Within LDA, ε-Ti2N [P4_2/mnm, #136] (uniaxial [100] strain of -3%) is found to have a computed band gap of 0.00 eV. Within MACE-MPA-0 (machine-learned potential), L12 TiAl3 [Pm-3m] is found to have a shear modulus (Hill average) of 66.42 GPa, a Young's modulus (Hill average) of 167.0 GPa, an energy relative to the I4/mmm structure of 17.44 meV/atom, a Poisson's ratio (Hill average) of 0.257, a longitudinal speed of sound in a polycrystal of 7.679 km/s and a transverse speed of sound in a polycrystal of 4.392 km/s. In the lab, TiAl3 (tI8, I4/mmm) shows a shear modulus of 93 GPa (polycrystal, average of single-crystal constants). In the lab, TiAl3 (I4/mmm) shows a Young's modulus of 215 GPa and a Poisson's ratio of 0.16 (single crystal). MgO [P4_2/mnm, #136] (uniaxial [001] strain of -2%) was studied in PBEsol, where its volume equals 12.4 Å³/atom. Measurements on unstrained MgO (Fm-3m) find a volume of 9.44 Å³/atom (diffraction). K2CdZnBi2 [P-6m2] was studied in WC, where its energy of formation equals -0.23 eV/atom. Within PBEsol, a two-dimensional structure of Sn2CO2 (ε_biax = +1.5% in plane) is found to have a lowest optical phonon at the zone centre (negative if imaginary) of 112.5 cm⁻¹. Within PBEsol, Ni3Si5As [P3m1, #156] is found to have a density of states within about 0.2 eV of the Fermi level of 0.239 states/eV per atom. Ta5NbN6 [R3] (at 9 GPa) was studied in PBEsol, where its change in volume equals -3.344 %. Within PBE+D3(BJ), Sb2AsPF [C2/m] (-2% biaxial strain in the (001) plane) is found to have a lattice constant a of 10.68 Å, a lattice constant b of 3.839 Å, a lattice constant c of 11.39 Å, a density of 5.779 g/cm³, a mean distance to the nearest neighbour of 2.373 Å and a shortest distance from As to its first shell of neighbours of 2.459 Å.